Q: What does HSE12s give for Ga2MgS2Te2 (space group P1, no. 1)?
A: The calculated E_gap is 2.66 eV.

Q: What does DFT-PBEsol give for SnNi6TeSe (100) (space group I4mm, no. 107) (film 3.7 angstroms in thickness)?
A: The calculated E_gap is 0.00 eV.

Task: estimate the optPBE-vdW result for GaPd2Y (001) (space group Pnma, no. 62) (film 8.3 angstroms in thickness).
Answer: calculated E_gap 0.00 eV

Q: What does DFT-PBEsol give for BaZnSi (space group P63/mmc)?
A: The calculated E_gap is 0.00 eV.

Task: estimate the DFT-PBEsol result for AgCu3Pt6W2 (space group I4mm, no. 107).
Answer: calculated E_gap 0.00 eV

Q: What does DFT-r2SCAN give for the (0001) surface of RuIr2Si2 (space group P-3m1) (10.2 Å film)?
A: The calculated E_gap is 0.00 eV.

Q: What does DFT-r2SCAN give for SnCdPb2Te4 (11-20) (space group R3m, no. 160) (film 8.9 angstroms in thickness)?
A: The calculated E_gap is 0.92 eV.

Q: What does DFT-HSE06 give for Mg3BN3 (110) (space group P4/mmm, no. 123) (film 4.4 angstroms in thickness)?
A: The calculated E_gap is 2.03 eV.

Task: estimate the r²SCAN+SOC result for WB2 (space group R-3m, no. 166).
Answer: calculated E_gap 0.00 eV
Measurements on WB2 (P63/mmc) find a band gap of 0 eV (metallic, no gap).

Task: estimate the HISS result for SrBaTe2 (11-20) (space group R3m, no. 160) (film 4.7 angstroms in thickness).
Answer: calculated E_gap 2.76 eV

Q: What does DFT-HSE06 give for the (010) surface of V3Cu (space group Cmmm) (9.7 Å film)?
A: The calculated E_gap is 0.00 eV.

Q: What does DFT-r2SCAN give for a (100) film of NbPt3 (about 9 Å thick, with Pd for the outermost Pt)?
A: The calculated E_gap is 0.00 eV.

Task: estimate the optB86b-vdW result for the (010) surface of GaAl2P2Sb (space group Cm) (10.0 Å film).
Answer: calculated E_gap 0.92 eV

Q: What does DFT-HSE06 give for Zn4LaMg2 (100) (space group I4/mmm, no. 139) (film 6.9 angstroms in thickness)?
A: The calculated E_gap is 0.00 eV.

Task: estimate the DFT-PBEsol result for Co3MoW2 (110) (space group Pmm2, no. 25) (film 4.3 angstroms in thickness).
Answer: calculated E_gap 0.00 eV

Task: estimate the vdW-DF-C09 result for Zn2Mo3N (001) (space group P4132, no. 213) (film 10.1 angstroms in thickness).
Answer: calculated E_gap 0.00 eV